Measurements on Al1 Ni1 (Pm-3m) find a formation enthalpy of -117 kJ/mol, or -0.606 eV/atom. rhombohedral Al1 Ni1 (space group R-3m) was studied in PBE, where its energy of formation equals -0.42 eV per atom. monoclinic Pt2 S1 Se3 (space group P2/m) (-3% uniaxial deformation along [010]) was studied in PBE+D3(BJ), where its energy relative to the unstrained cell equals 7.404 meV/atom and its uniaxial stress, positive in tension equals -4.048 GPa. InGaNAs (space group I212121) was studied in PBE+D3(BJ), where its lowest optical phonon at the zone centre (negative if imaginary) equals 73.99 cm⁻¹. Within r²SCAN, trigonal As1 Ga2 Sb1 (space group P3m1) is found to have a volume of 25.9 Å³ per atom. Within PBEsol, Co2FeAl (space group Cmmm) (Cmmm order with 67% unlike pairs) is found to have a density of 7.471 g/cm³, a mean distance to the nearest neighbour of 2.424 Å, a lattice constant a of 5.657 Å, a lattice constant b of 11.28 Å and a lattice constant c of 5.591 Å. trigonal Mo1 Nb1 S2 Se2 (space group P3m1) (-1.2% (0001) biaxial strain) was studied in PBE+D3(BJ), where its lattice constant a equals 3.247 Å, its lattice constant c equals 12.36 Å, its density equals 6.048 g/cm³, its mean distance to the nearest neighbour equals 2.467 Å, its shortest distance from Se to its first shell of neighbours equals 2.531 Å and its longest distance from Se to its first shell of neighbours equals 2.577 Å. Within PBEsol0, NiV2O6 (space group P-1) (+2% uniaxial strain along [001]) is found to have a theoretical band gap of 3.57 eV. HfTiNbN3 (space group I4mm) (+3% biaxial strain in the (110) plane, other dimensions held) was studied in PET-OMat-S (machine-learned potential), where its energy relative to the unstrained cell equals 35.58 meV/atom and its mean in-plane stress, positive in tension equals 15.64 GPa. Measurements on Pb1 S1 (Fm-3m) find a volume of 25.86 Å³/atom (120 K, diffraction). hexagonal Pb1 S1 (space group P6<sub>3</sub>/mmc) was studied in r²SCAN, where its volume equals 32.4 Å³ per atom. Experimentally, Si0.5Ge0.5 (diamond-type random alloy, Fd-3m) has a highest zone-centre phonon of 490 cm⁻¹ (film, 300 K, Raman scattering). trigonal Ge1 Si1 (space group P3m1) (external pressure of 3 GPa) was studied in GFN1-xTB (tight binding) (remark: without LO-TO splitting), where its top optical phonon equals 460 cm⁻¹. hexagonal N2 Nb1 S1 Y1 (space group P-6m2) (-0.5% uniaxial deformation along [0001]) was studied in MACE-MPA-0 (machine-learned potential), where its volume equals 15.2 Å³ per atom. Within PBE, orthorhombic Al1 Ga4 P5 (space group Imm2) (-1% (010) biaxial strain) is found to have a hole mass (harmonic mean over directions) of 0.238 m_e, an energy relative to the unstrained cell of 2.391 meV/atom and a mean in-plane stress, positive in tension of -1.757 GPa. Within LDA, tetragonal Mn1 O6 Sr2 Ti1 (space group P4/mmm) (shear strain of +4.5% between the [110] and [001] directions) (remark: not the ground state) is found to have a mean distance to the nearest neighbour of 2.029 Å, a shortest distance from O to its first shell of neighbours of 1.845 Å and a longest distance from O to its first shell of neighbours of 1.940 Å. Measurements on Ga1 In1 O4 Zn1 (R-3m) find a band gap of 3.27 eV (powder, optical gap). Within HSE06, rhombohedral Ga1 In1 O4 Zn1 (space group R3m) is found to have a theoretical band gap of 2.97 eV. Within PBEsol, NbHf2C2N (space group P3m1) is found to have a resistivity times mean free path, ρλ (along c) of 18.78 10⁻¹⁶ Ω m². Within PBEsol, rhombohedral Li8 O6 Sn1 (space group R-3) (+2% biaxial strain in (10-10), no Poisson relaxation) is found to have a mean distance to the nearest neighbour of 1.948 Å, a shortest distance from O to its first shell of neighbours of 1.896 Å and a longest distance from O to its first shell of neighbours of 2.144 Å. Within HSE06, tetragonal As1 Bi1 O4 (space group I-4) is found to have a theoretical smallest direct gap of 4.621 eV. Within rev-vdW-DF2, trigonal O5 Pb2 Sn1 Zn1 (space group P3m1) is found to have a lattice constant a of 3.351 Å, a lattice constant c of 14.81 Å, a density of 7.823 g/cm³, a mean distance to the nearest neighbour of 2.157 Å, a shortest distance from Sn to its first shell of neighbours of 2.133 Å and a longest distance from Sn to its first shell of neighbours of 2.194 Å. As measured, Ge (cubic, Fd-3m) has a transverse speed of sound of 3.2 km/s. As measured, Ge (diamond, Fd-3m) has a Debye temperature of 374 K (300 K). Within Tersoff (force field), ST12 Ge is found to have a transverse speed of sound in a polycrystal of 1.995 km/s and an elastic Debye temperature of 235.5 K. rhombohedral Ge5 N8 Si1 (space group R-3m) was studied in PBEsol, where its hole mass (harmonic mean over directions) equals 0.744 m_e. monoclinic In1 N3 Sc1 Y1 (space group Pm) was studied in HSEsol, where its theoretical smallest direct gap equals 2.327 eV. KRbSn2O3 (space group R-3m) (+0.8% biaxial strain in the (0001) plane) was studied in LDA, where its volume equals 21.1 Å³ per atom. tetragonal O6 Ta1 V2 (space group P4<sub>2</sub>nm) was studied in PBE+U, where its volume equals 11.1 Å³ per atom. Within MACE-MPA-0 (machine-learned potential), Li2BiSbO6 (space group P4/m) is found to have a lowest optical phonon at the zone centre (negative if imaginary) of -197.7 cm⁻¹.